DFT results

- O$_{6}$P$_{2}$Sn (Pbca, #61): r2SCAN+rVV10 formation energy -2.15 eV/atom
- Fe$_{2}$SiTi (Fm$\bar{3}$m, #225): r2SCAN formation energy -0.53 eV/atom
- C7H11NO4 (P21): r2SCAN+rVV10 formation energy -0.44 eV/atom
- CdCs$_{2}$Ge (Cmcm, #63): r2SCAN formation energy -0.21 eV/atom
- DyTmO2(CN2) (P3m1): r2SCAN formation energy -2.45 eV/atom
- CuFe$_{2}$Rh$_{5}$ (I4/mmm, #139): r2SCAN formation energy -0.06 eV/atom
- Ag$_{2}$S (Ama2, #40): r2SCAN formation energy -0.09 eV/atom; vs observed: Ag2S (P21/c): formation enthalpy = -32 kJ/mol, or -0.11 eV/atom (298 K, thermochemical tables)
- Ni$_{2}$PtZr$_{5}$ (I4/mcm, #140): r2SCAN formation energy -0.50 eV/atom
- InNb3S6 (P63/mcm): r2SCAN formation energy -1.19 eV/atom
- AgBa$_{4}$Pd$_{2}$ (Cm, #8): r2SCAN formation energy -0.41 eV/atom
- Ag$_{5}$BaIn$_{7}$ (Imm2, #44): r2SCAN formation energy -0.21 eV/atom
- AcNaO$_{8}$W$_{2}$ (I$\bar{4}$, #82): r2SCAN formation energy -2.76 eV/atom
- Ho2CrO6 (C2/c): r2SCAN formation energy -3.04 eV/atom
- AlSe (C2/m, #12): r2SCAN+rVV10 formation energy -0.76 eV/atom
- B$_{6}$Ba$_{7}$IrO$_{18}$ (R$\bar{3}$, #148): r2SCAN formation energy -2.80 eV/atom
- FeTaZn (R$\bar{3}$m, #166): r2SCAN formation energy -0.10 eV/atom
- Mg3Ir8B6 (Fmmm): r2SCAN formation energy -0.45 eV/atom
- E-type Ho$_{2}$O$_{7}$Si$_{2}$ (Pnma, #62): r2SCAN formation energy -3.53 eV/atom
- Ag$_{4}$SbSe (P4/mmm, #123): r2SCAN formation energy 0.01 eV/atom
- F$_{6}$NiPuTl (P$\bar{3}$1c, #163): r2SCAN+U formation energy -2.95 eV/atom
- C12H11CuIN3S2 (P-1): r2SCAN+rVV10 formation energy 0.01 eV/atom
- Br$_{2}$Cl$_{6}$Li$_{6}$Mg (Fm$\bar{3}$m, #225): r2SCAN formation energy -1.99 eV/atom
- CuPdPtSn (F$\bar{4}$3m, #216): r2SCAN formation energy -0.37 eV/atom
- Y3As2S (Immm): r2SCAN formation energy -2.01 eV/atom
- O$_{8}$SnTaV$_{2}$ (Cmmm, #65): r2SCAN+U formation energy -2.54 eV/atom
- IrO$_{4}$Ti (Cmmm, #65): r2SCAN formation energy -2.07 eV/atom
- Br$_{6}$RbSnTb (P312, #149): r2SCAN+rVV10 formation energy -1.66 eV/atom
- Au$_{2}$YZn (R$\bar{3}$m, #166): r2SCAN formation energy -0.68 eV/atom
- Mn2Si2O7 (Cmcm): r2SCAN+U formation energy -2.53 eV/atom
- Sr3CrSbO7 (I4mm): r2SCAN+U formation energy -2.67 eV/atom
- Yb5Si4 (Pnma): r2SCAN formation energy -0.71 eV/atom; vs observed: formation enthalpy = -478.8 kJ/mol (298 K, Knudsen effusion mass spectrometry and weight loss)
- K2Na2P2S6 (C2/m): r2SCAN+rVV10 formation energy -1.06 eV/atom